Computed values

With SevenNet-0 (machine-learned potential), we obtain for Al<sub>8</sub>Co<sub>3</sub>Ir<sub>5</sub> [Amm2, no. 38] ((100) in-plane biaxial strain of +1%) a volume of 13.0 Å³/atom.

Calculations on K<sub>2</sub>SeBr<sub>3</sub>I<sub>3</sub> [R3m, no. 160] with PBEsol yield a density of 4.059 g/cm³, a mean distance to the nearest neighbour of 2.890 Å, a lattice constant a of 7.707 Å, a lattice constant c of 18.55 Å and a mean distance from the Se site to its 6 nearest neighbours of 2.680 Å.

Calculations on Pd [Fm-3m, no. 225] with optB88-vdW yield a density of states within about 0.2 eV of the Fermi level of 2.228 states/eV per atom and a mean Fermi velocity of 2.701 10⁵ m/s.

With LDA, we obtain for ReMoS<sub>2</sub>Se<sub>2</sub> [P3m1, no. 156] (remark: doubtful: it includes the strain energy of another functional's geometry) a formation energy of -0.61 eV/atom.

Calculations on PbBaF<sub>6</sub> [R-3m, no. 166] with PBEsol yield a shear modulus (Hill average) of 19.84 GPa, a Young's modulus (Hill average) of 52.79 GPa, an elastic constant C11 of 80.60 GPa, an elastic constant C12 of 40.36 GPa and an elastic constant C13 of 28.29 GPa.

Calculations on ZnBeO<sub>2</sub> [I-42d, no. 122] with PBEsol yield a formation energy of -2.13 eV/atom.

Calculations on BiTe [Fm-3m, no. 225] with LAK yield a volume of 36.4 Å³/atom. In the lab, it shows a volume of 33.85 Å³/atom (diffraction).

With optB88-vdW, we obtain for ordered In<sub>0.5</sub>Al<sub>0.5</sub>P<sub>0.5</sub>Sb<sub>0.5</sub> [Pmm2, no. 25] (uniaxially strained by +1.5% along [100]) an energy relative to the unstrained cell of 1.537 meV/atom and a uniaxial stress, positive in tension of 1.151 GPa.

With PBE+D3(BJ), we obtain for Ti<sub>3</sub>LiO<sub>6</sub> [P-3m1, no. 164] a calculated band gap of 0.00 eV.

With LDA, we obtain for VZrHfSe<sub>6</sub> [P3m1, no. 156] (remark: doubtful: it includes the strain energy of another functional's geometry) a formation energy of -1.08 eV/atom.

Calculations on LT-PtTiGe (uniaxially strained by +1.6% along [001]) with PET-OMAD-S (machine-learned potential) yield an energy relative to the unstrained cell of 1.432 meV/atom and a uniaxial stress, positive in tension of 1.701 GPa.

Calculations on Ni2CuSn [Fm-3m] with PBEsol yield a volume of 12.8 Å³/atom. When it is measured, the volume is 13.05 Å³/atom (diffraction).

Calculations on PbBr2 [P42/mnm] (+0.5% biaxial strain in the (001) plane) with HSE06@PBE yield a calculated smallest direct gap of 3.290 eV. Experiment gives unstrained PbBr2 (Pnma) an optical gap of 3.93 eV (8 K, two-photon excitation spectroscopy).

Calculations on Pt<sub>6</sub>GeSi<sub>2</sub> [P-62m, no. 189] with optB88-vdW yield a calculated band gap of 0.00 eV.

With PBE, we obtain for Ni<sub>3</sub>PtSi<sub>4</sub> [Cmmm, no. 65] a density of states within about 0.2 eV of the Fermi level of 0.330 states/eV per atom.

With PBEsol, we obtain for Cu<sub>4</sub>Co<sub>3</sub> [R-3m, no. 166] (under biaxial strain of +3% in the (0001) plane, other dimensions fixed) a mean distance to the nearest neighbour of 2.534 Å, a shortest distance from Co to its first shell of neighbours of 2.532 Å and a longest distance from Co to its first shell of neighbours of 2.541 Å.